DFT results

compound, symmetry, system, functional, remark, result, measured
CoNiCu, "P3m1, #156", -, RPBE, -, DOS within ~0.4 eV of E_F 1.068 states/eV per atom; spin polarization near the Fermi level -66.12 %; largest on-site spin moment 1.727 Bohr magnetons, -
ordered CdTe0.25S0.25Se0.5, "Cm, #8", 1 + 1 superlattice, LAK, -, DOS within ~0.4 eV of E_F 0.075 states/eV per atom, -
PtAu, P4/mmm, 1 + 1 superlattice, GGA-PBEsol, doubtful, DOS within ~0.4 eV of E_F 0.848 states/eV per atom, -
Hf3Zr3C2N2, R3, 1 + 1 superlattice, MS2, -, DOS within ~0.4 eV of E_F 0.562 states/eV per atom, -
TiWAl2Co2, Imm2, 1 + 1 superlattice, GGA-PBEsol, -, DOS within ~0.4 eV of E_F 1.160 states/eV per atom, -
TaSiC2, "P6_3mc, #186", -, GGA-PBEsol, -, DOS within ~0.4 eV of E_F 0.336 states/eV per atom, -
TaNbC, "P3m1, #156", -, RPBE, -, DOS within ~0.4 eV of E_F 0.377 states/eV per atom, -
bcc molybdenum, -, -, GGA-PBEsol, -, "DOS within ~0.4 eV of E_F 0.643 states/eV per atom; polarization-averaged intraband plasma energy 8.841 eV; bulk resistivity × MFP, directional mean 5.864 10⁻¹⁶ Ω m²", "plasma energy 5.78 eV (from infrared Drude fit, optical); Mo (Im-3m): product of resistivity and mean free path 6.2 10⁻¹⁶ Ω m² (film, 295 K, by Fuchs' model, Fuchs-Sondheimer fit of resistivity against thickness)"
ordered Hf0.5Zr0.5TiNbN3, "P3m1, #156", 1 + 1 superlattice, AM05, -, DOS within ~0.4 eV of E_F 0.390 states/eV per atom, -
Hf2S2TeSe, P3m1, 1 + 1 superlattice, r²SCAN, -, DOS within ~0.4 eV of E_F 0.139 states/eV per atom, -
CoNiSi2Ge2, "R3m, #160", 4 + 4 superlattice, GGA-PBEsol, -, DOS within ~0.4 eV of E_F 0.277 states/eV per atom, -
ordered Ga2P0.5As0.5Bi, "Cm, #8", -, r²SCAN, -, DOS within ~0.4 eV of E_F 0.095 states/eV per atom, -
Fe2CoNiB4, "Pm, #6", 2 + 2 superlattice, LDA, -, DOS within ~0.4 eV of E_F 0.617 states/eV per atom; spin polarization near the Fermi level -38.36 %; largest on-site spin moment 0.803 Bohr magnetons, -
Ti2AlC MAX phase, P63/mmc, -, GGA-PBE, -, DOS within ~0.4 eV of E_F 0.391 states/eV per atom, -
Zr2SSe3, P-3m1, -, optB88-vdW, doubtful, DOS within ~0.4 eV of E_F 0.268 states/eV per atom, -
Ni2In-type FeNiGe, -, -, optB86b-vdW, -, DOS within ~0.4 eV of E_F 0.960 states/eV per atom; spin polarization near the Fermi level -49.09 %; largest on-site spin moment 2.155 Bohr magnetons, -